Relaxed structures from a DFT study of Rh on Ti's site in TiO2 (P42/mnm)

They can include metastable forms and reference structures, such as a clean host or a free molecule. Learned potentials proposed many of the starting structures, and made any amorphous part.

A periodic cell (O128RhTi63, charge +1, atomic moments summing to 1.9 μB), relaxed in r2SCAN with forces of up to 0.12 eV/Å left:
192
Lattice="-9.1927 -9.1927 0 9.1927 -9.1927 0 0 -9.1927 11.8124" pbc="T T T"
O -1.396 -15.194 -0.001
Ti 0.002 -13.79 0
O -3.199 -12.393 0
O 1.399 -12.392 0
O -6.001 -10.59 0
O -1.398 -10.592 0
O 3.2 -10.592 0
Ti -4.594 -9.191 -0.001
Ti 0 -9.193 0
Ti 4.594 -9.196 0
Rh 9.191 -9.191 0
O -7.83 -7.831 0.001
O -3.2 -7.794 0
O 1.398 -7.794 -0.001
O 6.001 -7.796 -0.001
O -6.006 -6.007 0.001
O -1.399 -5.994 -0.001
O 3.199 -5.994 0
Ti -4.596 -4.597 0
Ti -0.002 -4.597 -0.001
Ti 4.597 -4.598 0
O 1.396 -3.192 0
O -0.903 -17.484 1.497
Ti -2.315 -16.073 1.473
Ti 2.313 -16.075 1.504
O -3.699 -14.687 1.477
O 0.9 -14.695 1.475
O -5.494 -12.892 1.477
O -0.901 -12.893 1.476
O 3.699 -12.892 1.475
Ti -6.877 -11.504 1.473
Ti -2.298 -11.491 1.474
Ti 2.297 -11.491 1.476
Ti 6.877 -11.507 1.504
O -8.292 -10.096 1.494
O -3.699 -10.094 1.476
O 0.9 -10.093 1.474
O 5.501 -10.094 1.475
O -5.501 -8.294 1.475
O -0.899 -8.293 1.475
O 3.699 -8.293 1.476
Ti -2.296 -6.895 1.476
Ti 2.297 -6.895 1.473
O -3.698 -5.494 1.475
O 0.901 -5.494 1.475
O -0.9 -3.692 1.474
Ti 0.001 -9.193 2.944
Ti -0.002 -18.388 2.995
O -3.193 -16.991 2.953
O 1.395 -16.991 2.953
O -1.395 -15.194 2.952
O 3.196 -15.191 2.957
Ti -4.597 -13.789 2.961
Ti 0 -13.79 2.953
Ti 4.596 -13.79 2.953
O -7.798 -12.386 2.953
O -3.2 -12.392 2.951
O 1.4 -12.394 2.951
O 5.997 -12.389 2.958
O -6 -10.587 2.953
O -1.399 -10.593 2.95
O 3.201 -10.594 2.951
O 7.796 -10.59 2.953
Ti -4.595 -9.193 2.954
Ti 4.596 -9.193 2.954
O -3.201 -7.792 2.951
O 1.399 -7.793 2.95
O -1.4 -5.992 2.951
O 3.199 -5.993 2.951
Ti 0.002 -4.596 2.953
O 0.898 -19.285 4.445
O -0.9 -17.487 4.446
O 3.694 -17.486 4.431
Ti -2.301 -16.085 4.431
O -3.697 -14.689 4.43
O 0.9 -14.692 4.431
O 5.495 -14.688 4.427
O -5.497 -12.889 4.43
O -0.902 -12.893 4.427
O 3.698 -12.891 4.427
O 8.293 -12.887 4.431
Ti -6.893 -11.494 4.43
Ti -2.3 -11.494 4.42
Ti 2.299 -11.493 4.428
O -3.698 -10.095 4.428
O 0.902 -10.094 4.42
O 5.499 -10.094 4.431
O -0.901 -8.292 4.42
O 3.698 -8.292 4.427
Ti -2.299 -6.894 4.428
Ti 2.3 -6.892 4.42
O 0.901 -5.494 4.427
Ti 2.292 -16.095 4.451
Ti 6.901 -11.486 4.453
O -1.397 -19.783 5.915
Ti -0.001 -18.386 5.934
O -3.199 -16.987 5.908
O 1.397 -16.989 5.914
O -5.993 -15.187 5.904
O -1.399 -15.187 5.908
O 3.198 -15.188 5.907
Ti -4.596 -13.789 5.91
Ti 0 -13.789 5.906
Ti 4.596 -13.79 5.902
O -7.794 -12.392 5.908
O -3.198 -12.391 5.905
O 1.399 -12.392 5.904
O 5.994 -12.392 5.907
O -5.994 -10.592 5.908
O -1.397 -10.59 5.898
O 3.2 -10.593 5.904
Ti -4.596 -9.193 5.906
Ti 0 -9.193 5.878
Ti 4.596 -9.193 5.906
O -3.199 -7.794 5.903
O 1.396 -7.796 5.897
O -1.399 -5.995 5.904
Ti 0 -4.597 5.906
O -0.901 -22.085 7.385
Ti -2.3 -20.687 7.392
Ti 2.299 -20.685 7.383
O -3.699 -19.287 7.385
O 0.901 -19.288 7.391
O -5.499 -17.485 7.381
O -0.902 -17.485 7.391
O 3.698 -17.484 7.384
Ti -6.902 -16.093 7.357
Ti -2.3 -16.086 7.383
Ti 2.3 -16.086 7.392
Ti 6.893 -16.086 7.382
O -8.293 -14.692 7.381
O -3.698 -14.688 7.385
O 0.902 -14.687 7.385
O 5.497 -14.69 7.381
O -5.495 -12.891 7.385
O -0.901 -12.887 7.381
O 3.697 -12.89 7.382
Ti -2.291 -11.483 7.362
Ti 2.302 -11.494 7.381
O -3.694 -10.093 7.381
O 0.9 -10.092 7.366
O -0.898 -8.294 7.366
Ti 0.005 -9.191 8.817
Ti -0.002 -22.983 8.859
O -3.199 -21.586 8.861
O 1.4 -21.587 8.861
O -1.399 -19.786 8.861
O 3.201 -19.787 8.861
Ti -4.597 -18.387 8.858
Ti -0.001 -18.386 8.867
Ti 4.596 -18.386 8.858
O -7.796 -16.989 8.859
O -3.201 -16.985 8.86
O 1.399 -16.987 8.861
O 6 -16.992 8.859
O -5.998 -15.19 8.854
O -1.4 -15.185 8.861
O 3.2 -15.187 8.861
O 7.798 -15.194 8.859
Ti -4.596 -13.788 8.858
Ti 0 -13.789 8.858
Ti 4.598 -13.791 8.851
O -3.197 -12.388 8.855
O 1.394 -12.385 8.859
O -1.394 -10.588 8.858
O 3.193 -10.588 8.859
O 0.9 -23.887 10.337
O -0.901 -22.085 10.336
O 3.698 -22.085 10.337
Ti -2.297 -20.684 10.339
Ti 2.296 -20.684 10.336
O -3.699 -19.287 10.336
O 0.899 -19.286 10.337
O 5.501 -19.285 10.336
O -5.501 -17.486 10.337
O -0.901 -17.487 10.338
O 3.699 -17.485 10.335
O 8.292 -17.484 10.315
Ti -6.877 -16.07 10.308
Ti -2.298 -16.088 10.336
Ti 2.297 -16.088 10.338
Ti 6.878 -16.076 10.339
O -3.699 -14.687 10.336
O 0.901 -14.686 10.335
O 5.494 -14.688 10.335
O -0.9 -12.884 10.337
O 3.7 -12.893 10.335
Ti -2.313 -11.504 10.307
Ti 2.315 -11.51 10.339
O 0.903 -10.095 10.317
O -3.186 -12.379 11.811
O -1.363 -10.557 11.811

A periodic cell (O128RhTi63, charge +3), relaxed in r2SCAN:
192
Lattice="-9.1927 -9.1927 0 9.1927 -9.1927 0 0 -9.1927 11.8124" pbc="T T T"
O -1.393 -15.198 0.001
Ti 0.003 -13.79 0.002
O -3.202 -12.394 0
O 1.4 -12.397 0
O -6.003 -10.587 0
O -1.397 -10.593 0
O 3.204 -10.595 -0.001
Ti 0 -9.193 0
Ti 4.591 -9.198 0.002
O -7.847 -7.849 0
O -3.204 -7.792 0.001
O 1.397 -7.794 0
O 6.003 -7.8 0
O -6.012 -6.014 0.001
O -1.4 -5.99 0
O 3.201 -5.993 0
Ti -4.596 -4.597 0
Ti -0.004 -4.596 -0.001
Ti 4.596 -4.597 0
O -3.181 -3.18 -0.001
O 1.393 -3.189 0
O -1.346 -1.346 0
Rh 0 0 0
O -0.902 -17.486 1.486
Ti -2.321 -16.067 1.472
Ti 2.325 -16.063 1.522
O -3.698 -14.688 1.476
O 0.902 -14.705 1.471
O -5.497 -12.891 1.476
O -0.902 -12.896 1.477
O 3.699 -12.893 1.474
Ti -6.872 -11.509 1.471
Ti -2.298 -11.492 1.472
Ti 2.298 -11.493 1.475
Ti 6.864 -11.518 1.522
O -8.292 -10.094 1.484
O -3.701 -10.094 1.476
O 0.903 -10.095 1.472
O 5.511 -10.095 1.471
O -5.518 -8.295 1.47
O -0.903 -8.291 1.473
O 3.7 -8.293 1.476
Ti -2.297 -6.893 1.478
Ti 2.296 -6.894 1.47
O -3.698 -5.492 1.474
O 0.901 -5.49 1.475
O -0.901 -3.677 1.47
O -3.204 -12.393 2.949
O 1.4 -12.398 2.95
O -1.398 -10.593 2.949
O 3.205 -10.596 2.95
Ti 0.001 -9.194 2.935
O -3.208 -7.79 2.949
O 1.397 -7.794 2.948
O -1.401 -5.987 2.95
O 3.201 -5.992 2.948
Ti -0.002 -18.388 3.011
O -3.188 -16.995 2.951
O 1.389 -16.994 2.952
O -1.389 -15.201 2.95
O 3.196 -15.192 2.961
Ti -4.6 -13.788 2.964
Ti 0.001 -13.791 2.954
Ti 4.596 -13.791 2.953
O -7.803 -12.38 2.953
O 5.995 -12.386 2.962
O -6.004 -10.584 2.952
O 7.801 -10.585 2.95
Ti -4.597 -9.193 2.954
Ti 4.595 -9.194 2.955
Ti 0.002 -4.593 2.953
O 0.899 -19.284 4.446
O -0.901 -17.488 4.446
O 3.688 -17.486 4.432
Ti -2.301 -16.085 4.434
O -3.694 -14.691 4.429
O 0.902 -14.695 4.432
O 5.495 -14.687 4.427
O -5.497 -12.89 4.43
O -0.904 -12.895 4.424
O 3.697 -12.892 4.426
O 8.291 -12.883 4.432
Ti -6.893 -11.495 4.431
Ti -2.304 -11.496 4.411
Ti 2.299 -11.493 4.426
O -3.7 -10.095 4.424
O 0.902 -10.093 4.418
O 5.503 -10.094 4.431
O -0.902 -8.293 4.418
O 3.699 -8.291 4.424
Ti -2.3 -6.893 4.429
Ti 2.301 -6.889 4.409
O 0.902 -5.492 4.424
Ti 2.286 -16.101 4.463
Ti 6.907 -11.48 4.464
O 1.397 -21.585 5.91
O -1.396 -19.784 5.92
Ti 0 -18.387 5.943
O -3.2 -16.988 5.91
O 1.395 -16.989 5.921
O -5.993 -15.19 5.904
O -1.397 -15.189 5.91
O 3.198 -15.188 5.908
Ti -4.597 -13.789 5.914
Ti 0 -13.789 5.906
Ti 4.597 -13.79 5.898
O -3.199 -12.391 5.905
O 1.396 -12.391 5.903
O 5.993 -12.389 5.909
O -5.993 -10.592 5.91
O -1.396 -10.59 5.892
O 3.2 -10.592 5.903
Ti -4.597 -9.193 5.906
Ti -0.001 -9.192 5.87
Ti 4.596 -9.193 5.906
O -3.2 -7.794 5.903
O 1.395 -7.795 5.893
O -1.398 -5.995 5.903
Ti 0 -4.597 5.906
Ti -6.907 -16.099 7.348
O -0.903 -22.087 7.388
Ti -2.301 -20.69 7.404
Ti 2.3 -20.686 7.384
O -3.7 -19.288 7.388
O 0.902 -19.287 7.394
O -5.503 -17.486 7.382
O -0.902 -17.486 7.394
O 3.7 -17.485 7.389
Ti -2.3 -16.087 7.387
Ti 2.303 -16.083 7.402
Ti 6.893 -16.085 7.381
O -8.291 -14.696 7.381
O -3.697 -14.687 7.386
O 0.904 -14.684 7.388
O 5.497 -14.689 7.382
O -5.495 -12.892 7.386
O -0.902 -12.884 7.381
O 3.694 -12.888 7.383
Ti -2.286 -11.478 7.351
Ti 2.301 -11.494 7.379
O -3.689 -10.093 7.381
O 0.901 -10.091 7.367
O -0.899 -8.295 7.367
Ti 4.6 -13.791 8.849
Ti 0.003 -9.191 8.802
Ti -0.002 -22.986 8.859
O -3.201 -21.587 8.864
O 1.401 -21.592 8.863
O -1.397 -19.785 8.864
O 3.207 -19.789 8.863
Ti -4.596 -18.385 8.858
Ti -0.001 -18.386 8.878
Ti 4.597 -18.386 8.858
O -7.801 -16.994 8.863
O -3.206 -16.984 8.863
O 1.397 -16.986 8.864
O 6.004 -16.995 8.86
O -5.995 -15.193 8.851
O -1.401 -15.181 8.863
O 3.203 -15.186 8.863
O 7.802 -15.199 8.86
Ti -4.596 -13.788 8.859
Ti -0.002 -13.789 8.859
O -3.196 -12.387 8.851
O 1.389 -12.378 8.862
O -1.39 -10.585 8.861
O 3.188 -10.584 8.862
O 0.9 -23.903 10.343
O -0.901 -22.089 10.338
O 3.698 -22.087 10.338
Ti -2.297 -20.685 10.343
Ti 2.297 -20.686 10.334
O -3.701 -19.287 10.336
O 0.902 -19.288 10.339
O 5.517 -19.285 10.342
O -5.512 -17.485 10.342
O -0.904 -17.484 10.341
O 3.701 -17.486 10.337
O 8.292 -17.485 10.328
Ti -6.864 -16.06 10.291
Ti -2.299 -16.087 10.338
Ti 2.297 -16.087 10.341
Ti 6.872 -16.07 10.341
O -3.699 -14.686 10.338
O 0.902 -14.683 10.335
O 5.496 -14.689 10.336
O -0.903 -12.874 10.341
O 3.698 -12.892 10.336
Ti -2.324 -11.516 10.291
Ti 2.321 -11.515 10.34
O 0.901 -10.093 10.327
Ti -4.592 -18.381 11.811

A periodic cell (O128RhTi63, charge -2, atomic moments summing to 0.9 μB), relaxed in r2SCAN:
192
Lattice="-9.1927 -9.1927 0 9.1927 -9.1927 0 0 -9.1927 11.8124" pbc="T T T"
O -1.4 -15.183 0
Ti 0 -13.789 -0.001
O -3.197 -12.389 0
O 1.397 -12.39 -0.001
O -5.99 -10.592 0
O -1.398 -10.59 0
O 3.197 -10.589 0
Ti -4.597 -9.192 0
Ti 0 -9.192 0
Ti 4.597 -9.192 -0.001
O -7.769 -7.768 0
O -3.198 -7.795 -0.001
O 1.397 -7.795 0
O 5.989 -7.793 -0.001
O -5.978 -5.976 -0.001
O -1.398 -5.995 0
O 3.196 -5.996 0
Ti -4.597 -4.596 0
Ti 0 -4.596 0.001
Ti 4.596 -4.596 0
O -3.216 -3.215 0
O 1.399 -3.202 0
O -1.424 -1.424 0
Rh 0 0 0
O -0.94 -17.446 1.535
Ti -2.298 -16.089 1.47
Ti 2.288 -16.095 1.451
O -3.701 -14.684 1.477
O 0.894 -14.68 1.479
O -5.491 -12.894 1.477
O -0.902 -12.886 1.475
O 3.692 -12.886 1.481
Ti -6.895 -11.491 1.475
Ti -2.299 -11.491 1.482
Ti 2.298 -11.492 1.48
Ti 6.901 -11.483 1.451
O -8.253 -10.132 1.533
O -3.694 -10.094 1.476
O 0.899 -10.092 1.478
O 5.487 -10.087 1.479
O -5.488 -8.296 1.479
O -0.9 -8.293 1.478
O 3.693 -8.291 1.475
Ti -2.3 -6.894 1.476
Ti 2.298 -6.894 1.483
O -3.694 -5.5 1.481
O 0.901 -5.499 1.477
O -0.896 -3.705 1.48
Ti 0 -18.387 2.889
O -3.214 -16.977 2.962
O 1.396 -16.99 2.959
O -1.408 -15.171 2.961
O 3.206 -15.177 2.967
Ti -4.596 -13.79 2.952
Ti -0.005 -13.792 2.953
Ti 4.596 -13.789 2.956
O -7.785 -12.405 2.962
O -3.196 -12.389 2.956
O 1.396 -12.389 2.953
O 5.984 -12.398 2.966
O -5.98 -10.6 2.962
O -1.398 -10.591 2.954
O 3.196 -10.589 2.954
O 7.797 -10.588 2.96
Ti -4.599 -9.195 2.954
Ti -0.001 -9.193 2.971
Ti 4.599 -9.188 2.952
O -3.197 -7.796 2.953
O 1.397 -7.795 2.954
O -1.397 -5.997 2.953
O 3.197 -5.997 2.956
Ti 0.002 -4.594 2.954
O 0.904 -19.289 4.434
O -0.904 -17.481 4.433
O 3.697 -17.489 4.429
Ti -2.289 -16.096 4.426
Ti 2.299 -16.084 4.399
O -3.697 -14.688 4.431
O 0.895 -14.687 4.428
O 5.499 -14.692 4.435
O -5.496 -12.888 4.431
O -0.898 -12.884 4.433
O 3.693 -12.886 4.435
O 8.296 -12.89 4.429
Ti -6.902 -11.482 4.429
Ti 2.296 -11.489 4.432
Ti 6.891 -11.491 4.399
O -3.693 -10.09 4.433
O 0.9 -10.094 4.432
O 5.494 -10.089 4.428
O -0.902 -8.291 4.432
O 3.692 -8.295 4.433
Ti -2.296 -6.895 4.43
O 0.897 -5.5 4.433
Ti -2.296 -11.489 4.45
Ti 2.296 -6.898 4.452
O -1.399 -19.781 5.904
Ti 0.001 -18.384 5.87
O -3.201 -16.986 5.907
O 1.396 -16.986 5.904
O 5.991 -16.986 5.904
O -5.995 -15.186 5.906
O -1.399 -15.184 5.907
O 3.198 -15.187 5.906
O 7.793 -15.184 5.905
Ti -4.597 -13.789 5.901
Ti 0 -13.789 5.906
Ti 4.596 -13.789 5.911
O -7.794 -12.393 5.907
O -3.199 -12.391 5.906
O 1.398 -12.394 5.905
O 5.994 -12.392 5.906
O -5.991 -10.591 5.908
O -1.397 -10.591 5.908
O 3.2 -10.591 5.906
Ti -4.597 -9.192 5.906
Ti -0.002 -9.194 5.942
Ti 4.596 -9.192 5.906
O 1.398 -7.796 5.909
Ti 0 -4.596 5.906
O -0.898 -22.077 7.379
Ti -2.297 -20.679 7.361
Ti 2.296 -20.682 7.382
O -3.692 -19.282 7.379
O 0.901 -19.286 7.38
O -5.494 -17.489 7.384
O -0.901 -17.483 7.38
O 3.692 -17.487 7.379
Ti -6.892 -16.087 7.413
Ti -2.297 -16.088 7.38
Ti 2.295 -16.088 7.362
Ti 6.901 -16.096 7.383
O -8.296 -14.687 7.383
O -3.694 -14.692 7.377
O 0.897 -14.693 7.379
O 5.496 -14.689 7.381
O -5.5 -12.886 7.378
O -0.896 -12.89 7.384
O 3.696 -12.889 7.381
Ti -2.299 -11.494 7.413
Ti 2.289 -11.482 7.386
O -3.697 -10.088 7.383
O 0.903 -10.097 7.379
O -0.905 -8.289 7.379
Ti 0 -18.384 8.841
O 5.979 -16.977 8.85
O -5.985 -15.179 8.846
O -3.207 -12.4 8.845
Ti -0.003 -22.983 8.858
O -3.197 -21.581 8.856
O 1.396 -21.581 8.859
O -1.398 -19.783 8.859
O 3.196 -19.781 8.859
Ti -4.6 -18.389 8.86
Ti 4.599 -18.382 8.859
O -7.798 -16.989 8.852
O -3.196 -16.989 8.859
O 1.398 -16.987 8.858
O -1.396 -15.189 8.859
O 3.195 -15.188 8.857
O 7.784 -15.172 8.85
Ti -4.596 -13.789 8.856
Ti 0.004 -13.785 8.86
Ti 4.596 -13.787 8.86
O 1.407 -12.406 8.851
O -1.397 -10.587 8.854
O 3.213 -10.6 8.851
Ti -0.001 -9.19 8.923
O 0.895 -23.872 10.332
O -0.902 -22.079 10.336
O 3.693 -22.077 10.331
Ti -2.299 -20.683 10.329
Ti 2.299 -20.683 10.336
O -3.694 -19.286 10.337
O 0.9 -19.285 10.334
O 5.487 -19.281 10.333
O -5.488 -17.491 10.333
O -0.9 -17.485 10.335
O 3.694 -17.483 10.336
O 8.252 -17.445 10.28
Ti -2.299 -16.086 10.332
Ti 2.298 -16.086 10.33
Ti 6.895 -16.086 10.337
O -3.693 -14.692 10.331
O 0.901 -14.692 10.337
O 5.491 -14.684 10.335
O -0.895 -12.897 10.334
O 3.701 -12.893 10.335
Ti 2.297 -11.489 10.342
O 0.94 -10.131 10.277
Ti -6.901 -16.094 10.361
Ti -2.289 -11.483 10.361

A periodic cell (O128RhTi63, atomic moments summing to 0.9 μB), relaxed in r2SCAN with forces of up to 0.12 eV/Å left:
192
Lattice="-9.1927 -9.1927 0 9.1927 -9.1927 0 0 -9.1927 11.8124" pbc="T T T"
O -1.397 -15.189 -0.001
Ti 0 -13.791 0
O -3.197 -12.391 -0.001
O 1.398 -12.394 0
O -5.996 -10.589 0.001
O -1.398 -10.592 0
O 3.199 -10.593 0
Ti -4.596 -9.19 -0.001
Ti -0.001 -9.193 0
Ti 4.595 -9.197 0
O -7.812 -7.812 -0.001
O -3.2 -7.794 0
O 1.397 -7.795 -0.001
O 5.995 -7.798 -0.001
O -6.006 -6.007 -0.001
O -1.4 -5.993 0
O 3.196 -5.996 0
Ti -4.597 -4.597 0
Ti -0.001 -4.595 0
Ti 4.596 -4.597 0
O -3.188 -3.188 0
O 1.396 -3.198 0
O -1.381 -1.382 0
Rh 0 -0.002 0
O -0.918 -17.467 1.511
Ti -2.304 -16.084 1.471
Ti 2.301 -16.087 1.494
O -3.7 -14.687 1.477
O 0.899 -14.697 1.475
O -5.493 -12.893 1.477
O -0.9 -12.891 1.475
O 3.697 -12.891 1.475
Ti -6.89 -11.495 1.474
Ti -2.298 -11.492 1.475
Ti 2.296 -11.492 1.476
Ti 6.889 -11.498 1.493
O -8.271 -10.114 1.519
O -3.698 -10.093 1.474
O 0.9 -10.094 1.476
O 5.502 -10.093 1.475
O -5.502 -8.295 1.476
O -0.901 -8.293 1.476
O 3.697 -8.294 1.475
Ti -2.297 -6.895 1.477
Ti 2.297 -6.896 1.474
O -3.698 -5.495 1.474
O 0.899 -5.496 1.475
O -0.899 -3.692 1.476
Ti 0.001 -18.391 2.94
O -3.201 -16.986 2.957
O 1.399 -16.985 2.957
O -1.401 -15.185 2.958
O 3.198 -15.19 2.956
Ti -4.597 -13.79 2.955
Ti -0.003 -13.793 2.954
Ti 4.595 -13.791 2.954
O -7.791 -12.397 2.96
O -3.198 -12.391 2.95
O 1.398 -12.394 2.951
O 5.996 -12.392 2.955
O -5.99 -10.597 2.96
O -1.399 -10.592 2.951
O 3.2 -10.593 2.951
O 7.793 -10.592 2.957
Ti -4.598 -9.197 2.953
Ti -0.001 -9.194 2.955
Ti 4.598 -9.192 2.953
O -3.201 -7.794 2.95
O 1.398 -7.795 2.95
O -1.399 -5.993 2.951
O 3.197 -5.996 2.951
Ti 0.003 -4.595 2.953
O 0.9 -19.286 4.438
O -0.9 -17.486 4.438
O 3.694 -17.488 4.429
Ti -2.295 -16.091 4.431
Ti 2.296 -16.09 4.438
O -3.697 -14.689 4.431
O 0.9 -14.691 4.43
O 5.495 -14.688 4.428
O -5.496 -12.891 4.432
O -0.9 -12.89 4.429
O 3.696 -12.89 4.427
O 8.293 -12.888 4.43
Ti -6.897 -11.49 4.433
Ti -2.3 -11.493 4.425
Ti 2.297 -11.491 4.428
Ti 6.897 -11.489 4.437
O -3.696 -10.092 4.429
O 0.9 -10.094 4.426
O 5.497 -10.093 4.43
O -0.902 -8.293 4.427
O 3.695 -8.295 4.428
Ti -2.298 -6.896 4.428
Ti 2.298 -6.895 4.424
O 0.898 -5.498 4.429
O -1.4 -19.785 5.909
Ti 0 -18.385 5.903
O -3.2 -16.987 5.909
O 1.399 -16.987 5.91
O -5.997 -15.189 5.904
O -1.399 -15.187 5.909
O 3.197 -15.188 5.909
Ti -4.596 -13.79 5.906
Ti 0 -13.79 5.906
Ti 4.595 -13.789 5.906
O -7.794 -12.394 5.909
O -3.198 -12.391 5.903
O 1.398 -12.393 5.903
O 5.995 -12.39 5.907
O -5.993 -10.592 5.91
O -1.4 -10.593 5.902
O 3.199 -10.592 5.903
Ti -4.597 -9.193 5.906
Ti -0.001 -9.194 5.909
Ti 4.596 -9.193 5.906
O -3.201 -7.794 5.902
O 1.398 -7.795 5.902
O -1.4 -5.993 5.903
Ti -0.001 -4.597 5.906
O -0.9 -22.081 7.383
Ti -2.299 -20.685 7.387
Ti 2.297 -20.683 7.384
O -3.696 -19.285 7.384
O 0.9 -19.287 7.385
O -5.499 -17.487 7.382
O -0.901 -17.485 7.386
O 3.695 -17.487 7.383
Ti -6.898 -16.09 7.375
Ti -2.298 -16.089 7.384
Ti 2.299 -16.087 7.387
Ti 6.896 -16.09 7.379
O -8.295 -14.691 7.382
O -3.698 -14.689 7.385
O 0.899 -14.69 7.383
O 5.495 -14.688 7.38
O -5.496 -12.891 7.385
O -0.901 -12.888 7.382
O 3.696 -12.89 7.381
Ti -2.297 -11.489 7.374
Ti 2.294 -11.488 7.381
O -3.695 -10.092 7.382
O 0.899 -10.093 7.374
O -0.901 -8.294 7.374
Ti -0.004 -22.984 8.858
O -3.198 -21.583 8.861
O 1.398 -21.586 8.861
O -1.399 -19.784 8.861
O 3.2 -19.785 8.862
Ti -4.6 -18.388 8.859
Ti 0 -18.386 8.857
Ti 4.597 -18.383 8.859
O -7.794 -16.987 8.855
O -3.201 -16.987 8.861
O 1.398 -16.987 8.861
O 5.989 -16.983 8.852
O -5.997 -15.188 8.857
O -1.4 -15.186 8.861
O 3.197 -15.188 8.861
O 7.79 -15.183 8.852
Ti -4.596 -13.788 8.858
Ti 0.001 -13.787 8.858
Ti 4.596 -13.79 8.857
O -3.199 -12.389 8.856
O 1.4 -12.394 8.854
O -1.401 -10.594 8.855
O 3.2 -10.594 8.855
Ti 0 -9.19 8.872
O 0.898 -23.888 10.336
O -0.9 -22.083 10.337
O 3.696 -22.084 10.338
Ti -2.298 -20.684 10.337
Ti 2.296 -20.684 10.335
O -3.698 -19.285 10.337
O 0.9 -19.286 10.336
O 5.501 -19.284 10.336
O -5.503 -17.486 10.337
O -0.901 -17.486 10.336
O 3.697 -17.487 10.338
O 8.27 -17.465 10.293
Ti -6.89 -16.081 10.318
Ti -2.298 -16.088 10.336
Ti 2.297 -16.088 10.337
Ti 6.89 -16.085 10.338
O -3.698 -14.688 10.337
O 0.898 -14.688 10.337
O 5.492 -14.686 10.335
O -0.9 -12.883 10.336
O 3.698 -12.893 10.335
Ti -2.302 -11.493 10.318
Ti 2.304 -11.498 10.341
O 0.917 -10.113 10.3

A periodic cell (O52RhTi25, charge +3), relaxed in HSE06 with forces of up to 0.29 eV/Å left:
78
Lattice="9.1927 0 -2.9531 0 4.5963 -8.8593 4.5963 9.1927 0" pbc="T T T"
O 8.32 5.472 -10.358
Ti 6.825 6.961 -10.339
O 10.093 8.287 -10.343
O 8.313 10.08 -10.329
Ti 11.423 11.456 -10.257
O 10.096 12.9 -10.347
Ti 4.609 4.616 -8.862
O 1.317 5.908 -8.856
O 6.019 5.992 -8.863
O 10.597 5.996 -8.874
O 3.166 7.758 -8.864
O 7.802 7.771 -8.862
Ti 4.572 9.22 -8.866
O 6 10.601 -8.862
O 10.607 10.597 -8.854
O 7.794 12.38 -8.867
O 12.391 12.393 -8.876
Ti 9.178 9.123 -8.841
Ti 9.187 4.589 -8.748
O 0.883 3.722 -7.41
O 5.493 3.7 -7.373
O 3.699 5.484 -7.395
O 8.301 5.483 -7.364
Ti 6.869 6.898 -7.374
O 5.486 8.299 -7.39
O 10.092 8.294 -7.382
O 3.706 10.091 -7.397
O 8.312 10.079 -7.386
O 12.902 10.09 -7.397
Ti 6.972 11.456 -7.423
Ti 2.358 6.94 -7.331
Ti 11.481 11.509 -7.342
Ti 4.641 9.232 -5.953
O 3.173 3.198 -5.915
O 7.798 3.175 -5.888
Ti 4.602 4.612 -5.921
Ti 9.152 4.557 -5.859
O 6 6.003 -5.905
O 10.606 6.006 -5.899
O 3.188 7.782 -5.911
O 7.794 7.785 -5.907
Ti 9.198 9.178 -5.89
O 5.995 10.613 -5.924
O 10.62 10.59 -5.897
Ti 2.316 2.278 -4.473
Ti 11.437 6.849 -4.477
Ti 6.823 2.332 -4.388
O 0.891 3.698 -4.415
O 5.481 3.709 -4.426
O 10.088 3.696 -4.414
O 3.701 5.495 -4.43
O 8.308 5.489 -4.422
Ti 2.302 6.894 -4.426
Ti 6.928 6.892 -4.44
O 5.493 8.305 -4.447
O 10.094 8.305 -4.416
O 8.3 10.089 -4.439
O 12.908 10.065 -4.405
Ti 4.611 9.199 -3.063
Rh 9.19 0.006 -2.952
O 3.187 3.191 -2.958
Ti 4.617 4.667 -2.971
O 12.476 7.877 -2.955
O 1.403 1.395 -2.935
O 5.998 1.408 -2.945
O 7.793 3.188 -2.95
Ti 9.221 4.564 -2.945
O 5.991 6.017 -2.949
O 10.628 6.03 -2.948
O 3.197 7.792 -2.939
O 7.773 7.797 -2.948
Ti 9.183 9.171 -2.949
Ti 2.372 2.335 -1.556
O 3.696 0.888 -1.464
O 5.48 3.708 -1.482
O 3.702 5.501 -1.469
Ti 6.967 6.823 -1.474
O 5.471 8.316 -1.448
